Crystal & Space group & Case & Functional & Result & experimental value \\
\hline
Ta$_2$GeTe & #44 & - & DFT (PBE) & density of states within about 0.2 eV of the Fermi level 0.248 states/eV per atom; mean Fermi velocity 3.777 10⁵ m/s & - \\
La$_3$TiAl$_2$O$_9$ & #65 & (001) biaxial strain, ε = -0.8% & r2SCAN meta-GGA & density of states within about 0.4 eV of the Fermi level 0.173 states/eV per atom; spin polarisation near the Fermi level 61.29 %; largest spin moment on one atom 0.697 μB; energy relative to the unstrained cell 1.787 meV/atom; mean in-plane stress, positive in tension -3.125 GPa & - \\
SnGeS$_2$Se$_2$ & - & atomically thin sheet, ε$_{xx}$ = +2%, other strain components zero, x ∥ shortest lattice vector & WC & electron affinity 5.70 eV & - \\
GaAlNAs & R3m & - & DFT (PBEsol) & density of states within about 0.2 eV of the Fermi level 0.142 states/eV per atom & - \\
Sr$_4$ZrTi$_3$O$_{12}$ & #47 & (010) biaxial strain, ε = +0.5% & rigid-ion Morse (force field) & energy relative to the unstrained cell 0.683 meV/atom; mean in-plane stress, positive in tension 1.713 GPa & - \\
rock-salt VC & - & (001) biaxial strain, ε = -2% & GFN1-xTB (tight binding) & volume 8.6 Å³ per atom & unstrained VC (Fm-3m): volume = 9.14 Å³/atom (diffraction) \\
tetragonal BaO$_2$ & - & - & PBE+D3 & electron effective mass 0.56 electron masses & - \\
RuIrCo & #44 & -1.6% [001] uniaxial strain & PET-OMat-S (machine-learned potential) & volume 12.9 Å³ per atom & - \\
Ge$_4$Se$_3$Te & #6 & - & vdW-DF-cx & formation energy -0.23 eV per atom & - \\
Ti$_2$CN & #59 & - & DFT (PBEsol) & lattice constant a 3.004 Å; lattice constant b 4.245 Å; lattice constant c 6.022 Å; density 5.266 g/cm³; mean distance to the nearest neighbour 2.113 Å; shortest distance from N to its first shell of neighbours 2.123 Å & - \\
α-GaPO$_4$ & - & (0001) biaxial strain, ε = -1.5% & DFT (PBE) & strain normal to the (0001) plane 0.753 % & - \\
NbZr$_2$O$_6$ & #164 & (11$\bar{2}$0) biaxial strain, ε = +0.5% & DFT (PBE) & strain normal to the (11-20) plane -0.527 % & - \\